DFT results

compound; symmetry; case; experiment; functional; remark; result
Pb2BiNbO6; Amm2; -1% uniaxial strain along [001]; -; CHGNet 0.3.0 (machine-learned potential); -; cell volume per atom 18 Å³ per atom
In6AlAs4Sb3; Imm2; -; -; DFT-LDA; -; "cell parameter a 4.370 Å; b-axis lattice constant 4.384 Å; c-axis lattice parameter 42.85 Å; ρ 5.587 g cm⁻³; average nearest-neighbour interatomic distance 2.645 Å; min. In–1NN distance 2.631 Å"
ScOs2; P6_3/mmc; -; -; PET-OMat-S (machine-learned potential); -; cell volume per atom 17 Å³ per atom
KFe2BiAs; I4mm; +2.25% biaxial strain in the (100) plane; -; WC; doubtful; strain energy per atom -0.177 meV per atom
PdSn4; Ccce; -; -; r2SCAN meta-GGA; -; density of states N(E) averaged over approximately EF ± 0.2 eV 0.322 states/eV per atom
SnGeSi2O8; Cmm2; -1% biaxial strain in the (001) plane; -; r2SCAN meta-GGA; -; cell volume per atom 9 Å³ per atom
trigonal LiNbO3; -; +1.6% uniaxial strain along [11-20]; unstrained LiNbO3 (R-3): highest zone-centre phonon 738 cm⁻¹ (powder, Raman scattering); DFT (PBE); without LO-TO splitting; highest Γ-point phonon frequency 856 1/cm
Bi2O2S; I4/mmm; -; -; DFT (PBEsol); -; lowest zone-centre optic mode frequency (negative when imaginary) 57.35 1/cm
Pb2HfTiO6; I4/m; +3% uniaxial strain along [100]; -; DFT (PBE); -; cell volume per atom 13 Å³ per atom
EuLuCl6; P-6; -; -; DFT (PBEsol); -; E_form -2.1 eV per atom
TiNb; Cmmm; -; -; DFT (PBEsol); -; "density of states N(E) averaged over approximately EF ± 0.2 eV 1.629 states/eV per atom; mean Fermi velocity ⟨vF⟩ 3.825 10⁵ m/s; structural energy difference relative to the P3m1 form -129.1 meV per atom"
InGa2AlO6; R3; +0.75% biaxial strain in the (0001) plane; -; DFT (PBE); -; cell volume per atom 11 Å³ per atom